Calculated properties

Within HSE, Ta2Si in I4/mcm is found to have a density of electronic states g(E) within roughly 0.4 eV on either side of the Fermi level of 0.421 states/eV per atom.
Within r²SCAN+SOC, LaCuO3 in R-3c is found to have a density of electronic states g(E) within roughly 0.4 eV on either side of the Fermi level of 0.249 states/eV per atom.
Sn4InSr in Immm was studied in HSE, where its density of electronic states g(E) within roughly 0.4 eV on either side of the Fermi level equals 0.367 states/eV per atom.
Within GGA-PBEsol, L10 CoNi in P4/mmm is found to have a density of electronic states g(E) within roughly 0.4 eV on either side of the Fermi level of 1.168 states/eV per atom, a spin polarization P close to the Fermi level of -69.79 % and a max. atomic spin moment m_s of 1.680 Bohr magnetons. In experiments on CoNi (alloy, Fm-3m), the ordered moment is 1.8 μB (for Co, neutron diffuse scattering).
Hf incorporated on the Ti sublattice in 1T-titanium diselenide in P-3m1 (1 in every 9 substituted) was studied in r²SCAN+D3(BJ)-ATM, where its density of electronic states g(E) within roughly 0.4 eV on either side of the Fermi level equals 0.270 states/eV per atom.
Ca incorporated on the Ti sublattice in C54 titanium disilicide in Fddd (1 in every 12 substituted) was studied in GGA-PBEsol, where its density of electronic states g(E) within roughly 0.4 eV on either side of the Fermi level equals 0.413 states/eV per atom.
PS2 in P-3m1 was studied in DFT-LDA, where its density of electronic states g(E) within roughly 0.4 eV on either side of the Fermi level equals 0.349 states/eV per atom.
Within rev-vdW-DF2, Bi substituting for Sb in Ba2Mg4Sn3Sb in P-4m2 (1 in 4) (remark: doubtful) is found to have a density of electronic states g(E) within roughly 0.4 eV on either side of the Fermi level of 0.231 states/eV per atom.
Be incorporated on the Co sublattice in C15 Co2Ti (25% Be doping) was studied in GGA-PBEsol, where its density of electronic states g(E) within roughly 0.4 eV on either side of the Fermi level equals 1.034 states/eV per atom.
Within r²SCAN+SOC, Cu6AgIr in P4/mmm is found to have a density of electronic states g(E) within roughly 0.4 eV on either side of the Fermi level of 0.561 states/eV per atom.
C substituting for O (site 1 of 2) in Cu4O3 in I41/amd (1 in 12) was studied in r²SCAN, where its density of electronic states g(E) within roughly 0.4 eV on either side of the Fermi level equals 0.158 states/eV per atom, its spin polarization P close to the Fermi level equals -22.91 %, its net μ_spin per cell equals 3.99 Bohr magnetons and its max. atomic spin moment m_s equals 0.595 Bohr magnetons.
Hg incorporated on the Al sublattice (6-fold site) in Al7Mg2Ca3 in C2/m (1 in every 21 substituted) was studied in HSEsol, where its density of electronic states g(E) within roughly 0.4 eV on either side of the Fermi level equals 0.356 states/eV per atom.
AlZn2Pd3Zr3 in Cm was studied in r²SCAN+SOC, where its density of electronic states g(E) within roughly 0.4 eV on either side of the Fermi level equals 0.620 states/eV per atom.
Bi3Ca5O in Fmmm was studied in GGA-PBEsol, where its density of electronic states g(E) within roughly 0.4 eV on either side of the Fermi level equals 0.239 states/eV per atom.
Sn4AgIr3Sr2 in P-4m2 was studied in HSE, where its density of electronic states g(E) within roughly 0.4 eV on either side of the Fermi level equals 0.512 states/eV per atom.
Within r²SCAN, B incorporated on the C sublattice (site 1 of 4) in Ge7Si5C4 in P1 (1 in every 8 substituted) is found to have a density of electronic states g(E) within roughly 0.4 eV on either side of the Fermi level of 0.093 states/eV per atom.